Simulation summary

Calculations on the neutral Bi self-interstitial (Biᵢ) in ikunolite (Bi₄S₃) (28-site supercell) with r2SCAN+D3(BJ) yield a density of states within about 0.4 eV of the Fermi level of 0.186 states/eV per atom.
Calculations on CoRhMnTi in F-43m, no. 216 with PBEsol+DMFT yield a largest lasting moment of a d shell in the paramagnet of 3.708 μB and a largest instantaneous moment of a d shell of 3.838 μB.
Calculations on ordered Cu₂Si₀.₅Ge₀.₅S₃ in P1, no. 1 with GGA-PBEsol yield a volume of 17.5 Å³ per atom.
With GGA-PBEsol, we obtain for Sn₈GaTlZn₆Ba₄ in I-42m, no. 121 a bulk modulus of 50 GPa.
Calculations on a Zn dopant on a Cu site (Zn_{Cu}) in CuYOSe in P4/nmm, no. 129 (1 out of 8) with GGA-PBEsol yield a substitution energy of 1.17 eV.
With DFT-LDA, we obtain for the (110) beryllia surface in F-43m, no. 216 (slab thickness = 8.1 Å) a surface energy of 1.87 J/m².
With r2SCAN meta-GGA, we obtain for a Ta dopant on a Hf site (Ta_{Hf}) in HfPbK₂Se₄ in P2/m, no. 10 (1 out of 4) a net spin moment of the cell of 1 μB and a largest spin moment on one atom of 0.626 μB.
Calculations on S substituting for N (site 4 of 6) in ScGa2Al3N6 in P3m1 (1 in 18) with r2SCAN meta-GGA yield a substitution energy of 2.77 eV.
Calculations on an ultrathin sheet of ZrTeS₄ in P2/m, no. 10 (4-layer) with HSE06+D3 yield an ionization potential of 6.23 eV.
With HSE06 hybrid DFT, we obtain for the (001) FePTe surface in P2₁/c, no. 14 (slab thickness = 11.0 Å) a calculated band gap of 0.00 eV.
Calculations on an Au dopant on a Sn site (Au_{Sn}) in atokite (SnPd₃) (with 6.25% gold) with r2SCAN+rVV10 yield a calculated gap between filled and empty levels of 0.000 eV.
With r2SCAN meta-GGA, we obtain for CuPd₂Fe in I4/mmm, no. 139 a density of states within about 0.2 eV of the Fermi level of 0.406 states/eV per atom, a mean Fermi velocity of 5.335 10⁵ m/s, a spin polarisation near the Fermi level of -47.04 % and a largest spin moment on one atom of 3.422 μB.
Calculations on Sn₂HfS₂Te₃Se in P1, no. 1 with rVV10 yield a volume of 29.3 Å³ per atom.
Calculations on a Mn dopant on a Ti site (Mn_{Ti}) in SnTi₃ in Pm-3m, no. 221 (1 out of 24) with HSE06 hybrid DFT (remark: doubtful: the cells may be in different spin or electronic states, so their differences needn't come from the stated change) yield a density of states within about 0.4 eV of the Fermi level of 0.569 states/eV per atom, a spin polarisation near the Fermi level of 1.90 % and a net spin moment of the cell of 2.252 μB.
With MS-PBEl, we obtain for Sn₆Si₅C in Cm, no. 8 (remark: doubtful: it includes the strain energy of another functional's geometry) a formation energy of 0.36 eV per atom.
Calculations on Cd4HgS2Te3 in Cm with PET-OMAD-S (machine-learned potential) yield a bulk modulus of 46 GPa.
Calculations on Nb₅Ta in F-43m, no. 216 with HISS yield a longitudinal speed of sound in a polycrystal of 5.282 km/s, a transverse speed of sound in a polycrystal of 2.330 km/s and an elastic Debye temperature of 296.7 K.
With DD-RSH-CAM, we obtain for orthorhombic barium orthosilicate a calculated widest gap near the Fermi level of 8.290 eV and a calculated gap between filled and empty levels of 8.290 eV.
Calculations on the (110) AgNiMg₂ surface in P4/mmm, no. 123 (slab thickness = 19.5 Å) with mBEEF yield a density of states within about 0.2 eV of the Fermi level of 0.442 states/eV per atom.
With HSE06 hybrid DFT, we obtain for a Cs dopant on a Ba site (Cs_{Ba}) in CrBaS₂ in P4/nmm, no. 129 (1 out of 8) a substitution energy of 2.71 eV.
Calculations on Ag₂Au₁₀La in P-1, no. 2 with mBEEF yield a density of states within about 0.4 eV of the Fermi level of 0.289 states/eV per atom.
Calculations on B35 iron germanide with HSE06 hybrid DFT yield a net magnetic moment of 1.20 μB per atom. As measured, FeGe (cubic B20, P213) has a saturation moment per atom of 0.5 μB.
With r2SCAN+D3(BJ)-ATM, we obtain for the (110) ordered Zr₀.₈Ti₀.₂Zn surface in P4/mmm, no. 123 (slab thickness = 6.9 Å) a calculated band gap of 0.00 eV.
Calculations on a Hg dopant on a Ga site (Hg_{Ga}) (site 2 of 3) in GaMn in R-3m, no. 166 (1 out of 13) with r2SCAN meta-GGA yield a lattice constant a of 12.80 Å, a lattice constant c of 8.023 Å, a mean distance from the doped site to its 13 nearest neighbours of 2.915 Å and a change in volume per atom of 3.079 %.